DFT results

A neutral vacancy on the Al sublattice (next to 2 As and 2 Sb) in In3Al2AsSb4 [Imm2] (30-atom cell) was studied in HSE06 (remark: doubtful: the moment doesn't fit the electron count, so bands are partly filled on this k-mesh), where its computed max. energy gap near E_F equals 0.245 eV, its computed HOMO-LUMO gap equals 0.000 eV, its total magnetization of the cell equals 1.5 μ_B and its largest local spin magnetic moment μ_spin equals 0.331 μ_B.
Ga5Al3P8 [Pm] was studied in LDA, where its computed max. energy gap near E_F equals 1.424 eV and its computed HOMO-LUMO gap equals 1.424 eV.
Within HSE06, substitutional Se on the P site (next to 1 Al and 3 In) in InAl3P2As2 [R3m] (1 in 8) is found to have a computed max. energy gap near E_F of 1.917 eV and a computed HOMO-LUMO gap of 0.000 eV.
Substitutional S on the O site (site 4 of 4) in La2ZnO4 [C2/m] (2.5% S) was studied in HSE06, where its computed max. energy gap near E_F equals 4.293 eV and its computed HOMO-LUMO gap equals 4.293 eV.
A neutral vacancy on the Li sublattice (site 2 of 3) in Li3VOF5 [P1] (30-atom cell) was studied in HSE06, where its computed max. energy gap near E_F equals 1.938 eV, its computed HOMO-LUMO gap equals 0.096 eV, its total magnetization of the cell equals 2 μ_B and its largest local spin magnetic moment μ_spin equals 0.802 μ_B.
A neutral vacancy on the K sublattice (10-fold site) in K3OBr [P4/mbm] (30-atom cell) was studied in HSE06, where its computed max. energy gap near E_F equals 1.696 eV, its computed HOMO-LUMO gap equals 0.160 eV, its total magnetization of the cell equals 1 μ_B and its largest local spin magnetic moment μ_spin equals 0.377 μ_B.
Substitutional P on the Se site in Cd3Se2Te [Imm2] (1 in 10) was studied in LDA, where its computed max. energy gap near E_F equals 0.252 eV and its computed HOMO-LUMO gap equals 0.000 eV.
Within HSE06, a neutral O self-interstitial in Cs2TeOF4 [Cmcm] (32-atom cell) is found to have a computed max. energy gap near E_F of 5.337 eV and a computed HOMO-LUMO gap of 5.337 eV.
Within B3LYP, a neutral vacancy on the vanadium sublattice (6-fold site) in MgV4O10 [P-1] (30-atom cell) is found to have a computed max. energy gap near E_F of 3.439 eV, a computed HOMO-LUMO gap of 3.439 eV, a total magnetization of the cell of 1 μ_B and a largest local spin magnetic moment μ_spin of 0.496 μ_B.
Substitutional S on the Te site in PbCdSeTe [R3m] (1 in 7) was studied in mTASK, where its computed max. energy gap near E_F equals 2.458 eV and its computed HOMO-LUMO gap equals 2.458 eV.
Substitutional Ge on the Te site in mercury telluride (HgTe) [P3221] (8.33% Ge) was studied in HSE06 (remark: doubtful), where its computed max. energy gap near E_F equals 0.884 eV. Experimentally, undoped HgTe (F-43m) has a band gap of 0.0 eV (300 K).
Substitutional Cd on the Al site (site 2 of 3) in Al3B2P5 [R3m] (1 in 9) was studied in HSE06, where its computed max. energy gap near E_F equals 0.905 eV and its computed HOMO-LUMO gap equals 0.000 eV.
Substitutional Sb on the In site in wolframite indium niobate (1 in 4) was studied in B3PW91, where its computed max. energy gap near E_F equals 3.040 eV and its computed HOMO-LUMO gap equals 3.040 eV.
Within HSE06, Mg3In2Ge3N8 [P-4] is found to have a computed max. energy gap near E_F of 2.675 eV and a computed HOMO-LUMO gap of 2.675 eV.
In6P2As3Sb [Pmm2] was studied in HSE06, where its computed max. energy gap near E_F equals 0.248 eV and its computed HOMO-LUMO gap equals 0.248 eV.
K2BaThS4 [P2/m] was studied in DD-RSH-CAM, where its computed max. energy gap near E_F equals 4.042 eV and its computed HOMO-LUMO gap equals 4.042 eV.
Within HSE06, substitutional Si on the P site in monazite-type bismuth phosphate (25% Si) (remark: doubtful: the cells may be in different spin or electronic states, so their differences needn't come from the stated change) is found to have a computed max. energy gap near E_F of 4.128 eV. As measured, undoped BiPO4 (P21/c) has a band gap of 4.49 eV (powder, diffuse reflectance).
Within DSH, a neutral S vacancy (site 2 of 2) in MgZnS2 [Pna21] (32-atom cell) is found to have a computed max. energy gap near E_F of 3.708 eV and a computed HOMO-LUMO gap of 3.708 eV.
Substitutional Te on the S site in magnesium sulfate (MgSO4) [I-4] (1 in 4) was studied in HSE03, where its computed max. energy gap near E_F equals 5.180 eV and its computed HOMO-LUMO gap equals 5.180 eV.
Substitutional Na on the Ca site in inverse perovskite Ca3SnO (8.33% Na) was studied in HSE06, where its computed max. energy gap near E_F equals 0.371 eV and its computed HOMO-LUMO gap equals 0.000 eV.
ZnIn2VO6 [P1] was studied in r2SCANh, where its computed max. energy gap near E_F equals 2.131 eV, its computed HOMO-LUMO gap equals 2.131 eV and its largest local spin magnetic moment μ_spin equals 0.996 μ_B.
Within HSE06, substitutional Br on the F site (site 1 of 5) in NaHf2VF11 [C2/m] (1 in 22) (remark: doubtful) is found to have a computed max. energy gap near E_F of 3.714 eV.
NaH4AsO5 [P21/m] was studied in r²SCAN, where its computed max. energy gap near E_F equals 4.741 eV and its computed HOMO-LUMO gap equals 4.741 eV.
A neutral Al-on-As antisite (site 7 of 7) in In3Al5PAs7 [Cm] (48-atom cell) was studied in r²SCAN (remark: doubtful: the moment doesn't fit the electron count, so bands are partly filled on this k-mesh), where its computed max. energy gap near E_F equals 0.468 eV and its computed HOMO-LUMO gap equals 0.000 eV.
Within r2SCAN0, substitutional Sb on the Cd site in stannite copper cadmium germanium selenide (1 in 5) (remark: doubtful) is found to have a computed max. energy gap near E_F of 1.650 eV. Experiment gives undoped Cu2CdGeSe4 (tetragonal stannite, I-42m) a band gap of 1.2 eV (single crystal, 300 K, optical absorption).
Within vdW-DF2, MgCd2HgTe4 [Pm] is found to have a computed max. energy gap near E_F of 0.489 eV and a computed HOMO-LUMO gap of 0.489 eV.
Within HSE06, substitutional Cd on the Ga site in Sc2GaAlN4 [Pm] (1 in 4) is found to have a computed max. energy gap near E_F of 2.320 eV, a computed HOMO-LUMO gap of 1.187 eV, a total magnetization of the cell of 1 μ_B and a largest local spin magnetic moment μ_spin of 0.551 μ_B.
Li17CoO18 [R3m] (far pair) was studied in r2SCAN+rVV10 (remark: doubtful), where its computed max. energy gap near E_F equals 0.822 eV.
A neutral vacancy on the Sn sublattice (site 2 of 2) in CaSn3Se4 [Cmmm] (32-atom cell) was studied in HSE06, where its computed max. energy gap near E_F equals 0.353 eV and its computed HOMO-LUMO gap equals 0.000 eV.
Within EV93, neutral O at an interstitial site in Cd2HgZn3Se6 [P3m1] (36-atom cell) is found to have a computed max. energy gap near E_F of 0.836 eV and a computed HOMO-LUMO gap of 0.836 eV.
Within r²SCAN, HfSn3S6Se2 [C2/m] is found to have a computed max. energy gap near E_F of 0.701 eV and a computed HOMO-LUMO gap of 0.701 eV.
Within DD-r2SCANH, neutral H at an interstitial site in SrMnTeO6 [P312] (27-atom cell) (remark: doubtful) is found to have a computed max. energy gap near E_F of 2.009 eV.